Calculated properties

Formula  Symmetry  Case  Functional  Remark  Formation energy [eV/atom]  experimental value
orthorhombic ScNbO4  Cmmm  -  DFT (PBEsol)  -  -3.14  -
triclinic Zn4Te2SSe  P1  -  PBE+D4  doubtful: it includes the strain energy of another functional's geometry  -0.63  -
trigonal InGaPSb  P3m1  -  DFT (PBEsol)  -  -0.10  -
monoclinic NbMoTe3  P21/m  -  vdW-DF-cx  doubtful: it includes the strain energy of another functional's geometry  -0.27  -
WTiO4  C2/m  -  WC  doubtful: it includes the strain energy of another functional's geometry  -2.54  -
PbHgZn3S5  R3m  -  r2SCAN+rVV10  doubtful: it includes the strain energy of another functional's geometry  -0.69  -
tetragonal ordered CdSe0.8Te0.2  I-4m2  -  DFT (PBEsol)  -  -0.52  -
trigonal ordered HfS0.5Se1.5  P3m1  -  rev-vdW-DF2  -  -1.51  -
rhombohedral Nb4WCN4  R3m  -  DFT (PBEsol)  doubtful: it includes the strain energy of another functional's geometry  -0.88  -
orthorhombic KScSn2O6  Amm2  -  DFT (PBEsol)  -  -2.05  -
rhombohedral Ba3MnPtO6  R-3c  -  PBE+U  -  -2.42  -
cubic Cd2Nb2O7  Fd-3m  -  DFT-LDA  doubtful: it includes the strain energy of another functional's geometry  -2.44  -
cubic MnRhNiPb  F-43m  -  DFT (PBEsol)  -  0.08  -
hexagonal WReS4  P-6m2  -  optB88-vdW  doubtful: it includes the strain energy of another functional's geometry  -0.73  -
monoclinic Pt2Co2SiTi3  Pm  -  PET-OMat-S (machine-learned potential)  -  -0.62  -
orthorhombic IrWO5  Amm2  -  DFT (PBE)  -  -1.36  -
AlB5Sb6  Amm2  -  PBE+D3(BJ)  -  0.92  -
tetragonal ordered Si0.5Ge0.5  I-4m2  -  DFT (PBE)  -  0.35  -
monoclinic Zr2N2O  P21/m  P-1 starting geometry  WC  doubtful: it includes the strain energy of another functional's geometry  -2.37  -
monoclinic TiPt3Si3Ge  Pm  -  DFT (PBEsol)  doubtful: it includes the strain energy of another functional's geometry  -0.61  -
monoclinic GdSc3O6  Cm  -  MACE-MPA-0 (machine-learned potential)  -  -3.55  -
In8Se7S  Cm  -  r2SCAN+D4  doubtful: it includes the strain energy of another functional's geometry  -0.68  -
monoclinic HfPtSe4  P2/m  -  vdW-DF2  -  -0.81  -
monoclinic Mn3FeSn2O8  C2/m  -  PBE+U  -  -1.94  -
cubic Fe3Si  Fm-3m  -  DFT (r2SCAN)  doubtful: it includes the strain energy of another functional's geometry  -0.16  formation enthalpy -103 kJ/mol (at 298 K, by metal solution calorimetry)
TiCoCuNi  P4mm  -  PET-OMat-S (machine-learned potential)  -  -0.14  -
tetragonal RbFeCl4  P4/mmm  -  DFT-LDA  doubtful: it includes the strain energy of another functional's geometry  -1.31  -
trigonal Pt2S2SeTe  P3m1  -  DFT-LDA  -  0.00  -
tetragonal TlNa2AgO2  I4mm  -  MACE-MPA-0+D3(BJ) (machine-learned potential)  -  -0.94  -
monoclinic Ge3Si2C3  Pm  -  PET-MAD-S 1.6 (machine-learned potential)  -  0.44  -
monoclinic Y2Sc3N5  C2/m  -  DFT (PBE)  doubtful: it includes the strain energy of another functional's geometry  -2.01  -
cubic Ti2NbPt  Fm-3m  -  DFT (PBEsol)  -  -0.57  -